Calculated properties

Formula, Space group, Case, measured, Functional, Remark, Magnetic moment per atom [μB/atom]
Hf₂CrMn₃, "R-3m, rhombohedral", +0.75% uniaxial deformation along [1-100], -, DFT (PBEsol), -, 0.32
NiSiO3, R-3, "-2.25% uniaxial strain along [0001], other dimensions held", -, SCAN, -, 0.40
Mn₆Ga₂SnSi₃, "Cmmm, orthorhombic", -, -, DFT (PBEsol), -, 0.84
Mn₂CoGe, "F-43m, cubic", -, "saturation moment per atom = 0.7475 μB (polycrystal, 5 K, SQUID)", DFT (LDA), doubtful, 0.76
VCo, "Pm-3m, cubic", -, -, DFT (LDA), -, 0.80
GdScO2, R-3m, -, -, r2SCAN50, -, 1.75
MnIrO3, R-3, -, -, SCAN, not the ground state, 0.00
IrCoNi₂Si₂, "P4mm, tetragonal", keeping the IrPdNi₂Si₂ lattice, -, r2SCAN+SOC, -, 0.26
LiNi, R-3m, on the lattice of MgNi, -, MS0, -, 0.34
MnCo2Al, Fm-3m, -, "net moment = 1 μB/atom (at 4.2 K, by magnetometry, on a polycrystal)", TM, -, 1.00
YCrF6, R-3, "-4.5% biaxial strain in the (0001) plane, other dimensions held", -, HLE17, -, 0.38
LaIrBiO₆, "P312, trigonal", -, -, hybrid DFT (HSE06), -, 0.11
Ni₅Pd₃Ag₂, "C2, monoclinic", -, -, BLYP, -, 0.36
Ba2CuAuO4, P4/mmm, "-3% biaxial strain in the (100) plane, other dimensions held", -, hybrid DFT (HSE06), -, 0.00
L10 MnPd, "P4/mmm, tetragonal", +2% uniaxial deformation along [001], -, rSCAN, -, 0.00
RuNiGaSi, "Pmmm, orthorhombic", keeping the RuNiGaAl lattice, -, r2SCAN+rVV10, -, 0.00